According to r2SCAN, TaNbInC(11$\bar{2}$0) [P$\bar{6}$m2, no. 187] (film 7.9 angstroms in thickness) has a density of states within about 0.2 eV of the Fermi level of 0.656 states/eV per atom.
At the SevenNet-0 (machine-learned potential) level, Hf$_{2}$RuGe$_{2}$(100) [P4/mbm, no. 127] (film 12.8 angstroms in thickness) shows a surface energy of 1.63 J/m².
According to PBEsol, TiCuB [Cmcm, no. 63] (remark: without LO-TO splitting) has a highest zone-center phonon frequency of 876 cm⁻¹.
At the r2SCAN level, substitutional K on the Rb site in Rb$_{2}$MnSe$_{2}$ [Ibam, no. 72] (1 of 12 replaced) (remark: not the ground state) shows a substitution energy of 0.03 eV.
According to PET-MAD-S 1.6 (machine-learned potential), MgPb2Sn3Te6 [C2/m] has a bulk modulus of 37 GPa.
According to MACE-MPA-0 (machine-learned potential), PdAu$_{5}$InSb [Amm2, no. 38] has a transverse speed of sound in a polycrystal of 0.889 km/s and an elastic Debye temperature of 113.0 K.
At the PBEsol level, VW$_{2}$Si$_{6}$ [I4/mmm, no. 139] (remark: without LO-TO splitting) shows a highest zone-center phonon frequency of 437 cm⁻¹.
At the r²SCAN+SOC level, a neutral Sn vacancy in Y$_{2}$SnC [R$\bar{3}$m, no. 166] (relative to the pure elements, supercell of 28 atoms) (remark: doubtful: it includes the strain energy of another functional's geometry) shows a formation energy of 1.64 eV.
At the SevenNet-0 (machine-learned potential) level, Ca$_{2}$LaTaO$_{6}$ [C2/m, no. 12] shows a bulk modulus of 124 GPa.
According to PBEsol, a neutral Sc interstitial in ScGaO$_{3}$ [R3, no. 146] (relative to the pure elements, supercell of 40 atoms) has a formation energy of 0.73 eV.
According to HSE06, Cu$_{2}$I$_{3}$(010) [Cc, no. 9] (film 12.3 angstroms in thickness) has a calculated band gap of 0.00 eV.
At the HSE06 level, AlB2-type TiB2 [P6/mmm] shows a density of states within about 0.4 eV of the Fermi level of 0.114 states/eV per atom.
At the r2SCAN level, the (001) surface of Ag2In [Pnma] (13.2 Å film) shows a density of states within about 0.2 eV of the Fermi level of 0.367 states/eV per atom.
As measured, AgAlSe2 (I-42d) has a volume of 23.83 Å³/atom (diffraction). At the optPBE-vdW level, AgAlSe$_{2}$ [P$\bar{4}$m2, no. 115] shows a volume of 25.5 Å³ per atom.
According to LDA, a neutral Ga vacancy (next to 3 As and 1 Sb) in Ga6P2AsSb3 [P3m1] (36-atom cell, from the pure elements) (remark: doubtful: it includes the strain energy of another functional's geometry) has a formation energy of 2.72 eV.
At the HISS+SOC level, a 2D form of ordered Hf$_{0.25}$Zr$_{0.75}$Se$_{2}$ [R$\bar{3}$m, no. 166] (thickness 1 layer) shows a calculated band gap of 1.29 eV.
According to LDA, a sheet of Ta2CSeTe [P3m1] (1 layer) has a calculated band gap of 0.00 eV.
At the r2SCAN level, substitutional Cd on the Mg site in MgY$_{4}$Ga$_{3}$ [P4/mmm, no. 123] (1 of 4 replaced) shows a density of states within about 0.4 eV of the Fermi level of 0.506 states/eV per atom.
At the LDA level, a neutral Rb vacancy (VRb) in RbK2I3 [P-3m1, no. 164] (24-atom supercell) (remark: doubtful: the moment doesn't fit the electron count, so bands are partly filled on this k-mesh) shows a net spin moment of the cell of 0.609 μB and a largest spin moment on one atom of 0.068 μB.
When Pb0.8Sn0.2Te (alloy, Fm-3m) is measured, the band gap is 0.21 eV (300 K, p-type, electrolyte contact, near-surface region, capacitance-voltage extrapolation). According to PBEsol, the (100) surface of Pb4SnTe5 [Immm] (9.1 Å film) has a calculated band gap of 0.68 eV.
At the SevenNet-0 (machine-learned potential) level, Ta$_{6}$WC$_{7}$ [C2/m, no. 12] shows a formation energy of -0.51 eV per atom.
According to BEEF-vdW, a thin (11$\bar{2}$0)-oriented layer of HfAgZn (about 9 Å thick, with magnesium in place of the outermost silver) has a density of states within about 0.2 eV of the Fermi level of 0.700 states/eV per atom.
At the LDA level, substitutional Ta on the Ti site in Ti$_{2}$Rh$_{6}$B [Fm$\bar{3}$m, no. 225] (1 of 8 replaced) (remark: doubtful: it includes the strain energy of another functional's geometry) shows a substitution energy of 0.29 eV.
According to r2SCAN, substitutional As on the Cr site in cubic CrN (1 of 16 replaced) (remark: not the ground state; doubtful) has a substitution energy of 3.66 eV.
As measured, Fe (Im-3m) has a transverse speed of sound of 3.2 km/s (isotropic average). As measured, Fe (bcc, Im-3m) has a longitudinal speed of sound of 5800 m/s. As measured, Fe (phase not stated) has a Debye temperature of 470 K (low-temperature limit, approximate). At the MACE-MPA-0 (machine-learned potential) level, Fe [Fm$\bar{3}$m, no. 225] shows a longitudinal speed of sound in a polycrystal of 4.273 km/s, a transverse speed of sound in a polycrystal of 2.898 km/s and an elastic Debye temperature of 432.6 K.
According to GW (G0W0 from r²SCAN), Se substituting for Ga in hexagonal YGaO3 [P63cm] (1 in 6) has a calculated widest gap near the Fermi level of 2.022 eV and a calculated gap between filled and empty levels of 2.022 eV.
At the r2SCAN level, substitutional Cl on the Se site (site 1 of 6) in MgCd$_{2}$Se$_{3}$ [P1, no. 1] (1 of 12 replaced) shows a lattice constant a of 4.314 Å, a lattice constant b of 7.497 Å, a lattice constant c of 11.48 Å, a mean distance from the doped site to its 4 nearest neighbours of 2.828 Å and a change in volume per atom of 2.191 %.
At the r2SCAN level, a neutral O interstitial defect in CrAs$_{2}$ [Pnn2, no. 34] (36-atom supercell) shows a calculated gap between filled and empty levels of 0.000 eV.
At the rev-vdW-DF2+SOC level, 2H-VSe$_{2}$ shows a calculated band gap of 0.00 eV.
At the HSE06+D3(BJ) level, Cl substituting for S (next to 1 Hf and 2 Ta) in HfTa2Pt2S10 [P-1] (1 in 20) (remark: doubtful: the cell isn't fully relaxed) shows a density of states within about 0.4 eV of the Fermi level of 0.129 states/eV per atom.
According to PBEsol, substitutional Bi on the Ge site in a sheet of Ge$_{2}$AlTaO$_{6}$ (1 of 6 replaced) has a substitution energy of 2.02 eV.
When undoped CuInS2 (chalcopyrite, I-42d) is measured, the band gap is 1.55 eV (direct). At the HSE06 level, Bi substituting for S in chalcopyrite CuInS2 [I-42d] (1 in 16) shows a calculated widest gap near the Fermi level of 0.235 eV and a calculated gap between filled and empty levels of 0.000 eV.